F6NiPt (R-3); HSEsol; average volume per atom: 11.9 Å³/atom [observed: volume 12.00 Å³/atom (diffraction)]
Fe2MnNi (I4/mmm), +2% biaxial strain in the (001) plane; r²SCAN (remark: doubtful: it relaxed to a cell whose proportions differ from the given one's by over 8%); average volume per atom: 12.3 Å³/atom
B4Mo (P6_3/mmc); LDA; average volume per atom: 8.0 Å³/atom
CSi2 (I-4m2); rSCAN; average volume per atom: 13.0 Å³/atom
CaGa3Zn (I-4m2); MS2; average volume per atom: 18.7 Å³/atom
HgRbS2Tl (P2/c); r²SCAN+rVV10; average volume per atom: 31.7 Å³/atom
Al2Ru (Fm-3m); SevenNet-l3i5 (machine-learned potential); average volume per atom: 17.1 Å³/atom
GaLiSTe (Cc); BLYP; average volume per atom: 26.6 Å³/atom
FI3K2V (Immm); r²SCAN; average volume per atom: 32.1 Å³/atom
rhombohedral Bi2Se3 (R-3m), -3% uniaxial strain along [0001]; HSE06+D3(BJ); average volume per atom: 26.9 Å³/atom [observed: unstrained Bi2Se3 (R-3m): volume 28.38 Å³/atom (diffraction)]
TiW6 (R-3m); HSE12s; average volume per atom: 15.7 Å³/atom
EuSn2 (P-3m1); PBEsol; average volume per atom: 29.3 Å³/atom